{"formula": "Sn5SiGe6", "sg": "No. 1", "case": "Pb incorporated on the Sn sublattice (next to 3 Ge and 1 Sn), 1-in-10 replacement", "xc": "DFT-PBEsol", "energy of substitution [eV]": 0.59}
{"formula": "TbNi2Si2", "sg": "No. 139", "xc": "DFT-PBEsol", "V/N [Å³/atom]": 14.5, "measured": "volume = 14.95 Å³/atom (diffraction)"}